MnPd$_{8}$ in I4/mmm, antiferromagnetic order between adjacent (001) planes; GGA-PBEsol; net moment: 0.00 μB per atom
murchisite (Cr$_{5}$S$_{6}$) in P$\bar{3}$1c; HSE (remark: not the ground state); net moment: 1.64 μB per atom [measured: saturation moment per atom = 0.05 μB (ordered NiAs type, maximum value, in ferrimagnetic state above 158 K)]
Ti$_{3}$CrGe$_{4}$ in R$\bar{3}$m; SCAN+rVV10; net moment: 0.29 μB per atom
H$_{4}$MnO$_{2}$Cl$_{2}$ in C2/m, -1.5% strain applied along the [001] axis; r²SCAN (remark: not the ground state); net moment: 0.56 μB per atom
SrFeSb2O6 in R3; HSE; net moment: 0.40 μB per atom
CdCoF$_{5}$ in Immm, antiferromagnetic order between adjacent (110) planes; N12; net moment: 0.00 μB per atom
Mn6ZnSn in P-6m2, on the lattice of Mn6ZnGe; GGA-PBEsol; net moment: 0.75 μB per atom
CdI2-type FeBr$_{2}$, up-up-down spin configuration; r²SCAN+rVV10; net moment: 0.44 μB per atom [measured: FeBr2 (P-3m1): saturation moment per atom = 1.416 μB (in a saturating field, 4.2 K, magnetization above the metamagnetic transition at 3.15 T)]
Ba$_{2}$FeTaO$_{6}$ in P4/mmm; r²SCAN+SOC (remark: not the ground state); net moment: 0.47 μB per atom
MnFeGe in Pmmn; r²SCAN; net moment: 1.83 μB per atom
Ru$_{3}$Ir$_{3}$Co in Cm, magnetic ordering: 120° spiral; LDA; net moment: 0.00 μB per atom
LiMnBi in P4/nmm; GGA-PBEsol; net moment: 0.00 μB per atom
Mn$_{3}$Mg$_{3}$Se$_{2}$Te$_{4}$ in Cm; HSE; net moment: 1.25 μB per atom
FePdPt$_{2}$Ni$_{4}$ in P$\bar{4}$m2; N12; net moment: 0.79 μB per atom
Cs2LiCrH6 in P-3m1, spins alternating (10-11) planes; vdW-DF2; net moment: 0.00 μB per atom
ScNbMnFe in P42/mmc, +4.5% biaxial strain in the (001) plane; AM05; net moment: 0.16 μB per atom